Formula, Symmetry, lab value, Functional, Result
GaZn2Ag2, P4/mbm, -, r2SCAN, CIE L* 93; redness (a*) 0.00; CIE b* 2; C* value in CIELAB color space 2
GdCeO2S, P3m1, -, r2SCAN, magnetisation μ0M 0.77 T
Sr2CrOsO6, R-3, "ordered moment = 2.03 μB (for Cr, 2 K, neutron powder diffraction), ordered moment = 0.73 μB (for Os, 2 K, neutron powder diffraction)", HSE06, largest magnitude of the magnetisation integrated over one Cr-centred atomic sphere 2.35 μ_B; largest magnitude of the magnetisation integrated over one Os-centred atomic sphere 1.38 μ_B; largest magnitude of the magnetisation integrated over one O-centred atomic sphere 0.10 μ_B
Au3Y2Si, Fmmm, -, r2SCAN, ε2 at 3 eV excluding the intraband (Drude) term 6.3; ε2 at 5 eV excluding the intraband (Drude) term 8.8